DFT results

DFT-r2SCAN gives YFeGe₂ (space group P2₁/m, monoclinic) a maximum local spin magnetic moment μ_spin within a sphere of 1.77 μB.
DFT-r2SCAN predicts that Ba₂FeN₂ (space group C2/m, monoclinic) has a maximum local spin magnetic moment μ_spin within a sphere of 2.46 μB.
DFT-r2SCAN gives MnNi₃Ge₂ (space group P6₃/mmc, hexagonal) a maximum local spin magnetic moment μ_spin within a sphere of 3.85 μB.
r2SCAN+rVV10 gives CrRhSe₄ (space group C2/m, monoclinic) a maximum local spin magnetic moment μ_spin within a sphere of 2.71 μB.
r2SCAN+U gives VSiO₃ (space group C2/c, monoclinic) a maximum local spin magnetic moment μ_spin within a sphere of 2.25 μB.
DFT-r2SCAN predicts that CsIrPoO₆ (space group Imma, orthorhombic) has a maximum local spin magnetic moment μ_spin within a sphere of 0.71 μB and a min E(other magnetic orders) − min E(altermagnetic orders) of -15 meV per magnetic atom.
DFT-r2SCAN gives MnIr₃Zn₂ (space group Cmmm, orthorhombic) a maximum local spin magnetic moment μ_spin within a sphere of 3.34 μB.
DFT-r2SCAN predicts that AcFeN₃ (space group C2/m, monoclinic) has a maximum local spin magnetic moment μ_spin within a sphere of 1.75 μB.
r2SCAN+U gives Y₂Cr₂O₇ (space group C2/m, monoclinic) a maximum local spin magnetic moment μ_spin within a sphere of 1.50 μB.
DFT-r2SCAN gives Y₈Sc (space group I4/mmm, tetragonal) a maximum local spin magnetic moment μ_spin within a sphere of 0.40 μB.
DFT-r2SCAN predicts that Gd₂W₄O₁₅ (space group P2₁/c, monoclinic) has a maximum local spin magnetic moment μ_spin within a sphere of 6.87 μB and a min E(other magnetic orders) − min E(altermagnetic orders) of 0.0 meV per magnetic atom.
DFT-r2SCAN gives Sr₆AlRu₂O₁₂ (space group C2/m, monoclinic) a maximum local spin magnetic moment μ_spin within a sphere of 1.30 μB.
r2SCAN+rVV10 predicts that Cs₂Gd₂TeS₃ (space group P3m1, trigonal) has a maximum local spin magnetic moment μ_spin within a sphere of 6.98 μB.
DFT-r2SCAN predicts that Zr₂Co₂Zn (space group P4/mbm, tetragonal) has a maximum local spin magnetic moment μ_spin within a sphere of 1.18 μB and a min E(other magnetic orders) − min E(altermagnetic orders) of -1.2 meV per magnetic atom.
DFT-r2SCAN gives Hf₂CoPt₉ (space group P4/mmm, tetragonal) a maximum local spin magnetic moment μ_spin within a sphere of 2.44 μB.
DFT-r2SCAN predicts that PbOsO₃ (space group Fd3̄m, cubic) has a maximum local spin magnetic moment μ_spin within a sphere of 0.81 μB.
r2SCAN+U gives NiCo₃O₈ (space group C2/m, monoclinic) a maximum local spin magnetic moment μ_spin within a sphere of 1.03 μB.
DFT-r2SCAN predicts that NbFeP (space group P2₁/m, monoclinic) has a maximum local spin magnetic moment μ_spin within a sphere of 2.15 μB.
r2SCAN+rVV10 predicts that C₁₂H₁₀CuN₂O₆ (space group Cc, monoclinic) has a maximum local spin magnetic moment μ_spin within a sphere of 0.67 μB, an average spin splitting within 1 eV below the valence band maximum of 0.006 eV, an average spin splitting in the lowest 1 eV of unoccupied states of 0.018 eV and a min E(other magnetic orders) − min E(altermagnetic orders) of 0.0 meV per magnetic atom.
DFT-r2SCAN gives Nb₃Mn₇FeIn (space group P3m1, trigonal) a maximum local spin magnetic moment μ_spin within a sphere of 3.00 μB.
DFT-r2SCAN gives YMn3Ge2 (space group C2/m) a maximum local spin magnetic moment μ_spin within a sphere of 3.55 μB.
DFT-r2SCAN gives La₂IrO₆ (space group P2₁/c, monoclinic) a maximum local spin magnetic moment μ_spin within a sphere of 1.11 μB, an average spin splitting within 1 eV below the valence band maximum of 0.018 eV, an average spin splitting in the lowest 1 eV of unoccupied states of 0.011 eV and a min E(other magnetic orders) − min E(altermagnetic orders) of 5.9 meV per magnetic atom.
r2SCAN+U predicts that SrLaNiTaO₆ (space group F4̄3m, cubic) has a maximum local spin magnetic moment μ_spin within a sphere of 1.70 μB.
DFT-r2SCAN gives Ni₂RhS₄ (space group P1̄, triclinic) a maximum local spin magnetic moment μ_spin within a sphere of 0.33 μB.
r2SCAN+U gives Li₃MnFe₂(BO₃)₃ (space group P1, triclinic) a maximum local spin magnetic moment μ_spin within a sphere of 4.11 μB.
DFT-r2SCAN predicts that Nb₆Co₁₆Ge₇ (space group Fm3̄m, cubic) has a maximum local spin magnetic moment μ_spin within a sphere of 1.38 μB and a min E(other magnetic orders) − min E(altermagnetic orders) of -70 meV per magnetic atom.
DFT-r2SCAN predicts that SrTcO₃ (space group Imma, orthorhombic) has a maximum local spin magnetic moment μ_spin within a sphere of 1.49 μB, an average spin splitting within 1 eV below the valence band maximum of 0.021 eV, an average spin splitting in the lowest 1 eV of unoccupied states of 0.017 eV and a min E(other magnetic orders) − min E(altermagnetic orders) of 79 meV per magnetic atom. In experiments on SrTcO3 (perovskite, Pnma), the ordered moment is 1.9 μB (powder, for Tc, earlier experiment).
r2SCAN+rVV10 predicts that Yb(OH)₂Cl (space group Pnma, orthorhombic) has a maximum local spin magnetic moment μ_spin within a sphere of 0.94 μB and a min E(other magnetic orders) − min E(altermagnetic orders) of -1.3 meV per magnetic atom.
DFT-r2SCAN predicts that MnRu₂ (space group C2/m, monoclinic) has a maximum local spin magnetic moment μ_spin within a sphere of 3.42 μB.
DFT-r2SCAN gives Na₂MnN₂ (space group Ibam, orthorhombic) a maximum local spin magnetic moment μ_spin within a sphere of 1.70 μB.
DFT-r2SCAN gives Hf₂TiIn₃ (space group Cmmm, orthorhombic) a maximum local spin magnetic moment μ_spin within a sphere of 0.98 μB.
r2SCAN+U gives CoO (space group R3̄m, rhombohedral) a maximum local spin magnetic moment μ_spin within a sphere of 2.59 μB. Experiment gives CoO (rock salt, Fm-3m) an ordered moment of 3.8 μB (for Co).